Compound	Space group	Case	observed	Theory	Computed band gap [eV]
InAgCu2Sn8	I4/mmm	-	-	HSE06	0.00
YRhTe	F-43m	-	-	HSE12	1.07
YWN3	Pmc21	-	-	HSE06	2.54
orthorhombic silver aluminum oxide	-	-3.6% biaxial strain in the (001) plane	unstrained AgAlO2 (Pna21): band gap 2.95 eV (powder)	HISS+SOC	3.31
FeIrRhGe	F-43m, No. 216	-	-	HISS	0.00
Mg4SnSe2Te3	R3m, No. 160	-	-	HSE06	0.37
MoPt3	R-3m, No. 166	-	-	HSE06	0.00
ZnAgAsO4	Cmcm, No. 63	-	-	MN12-SX	2.33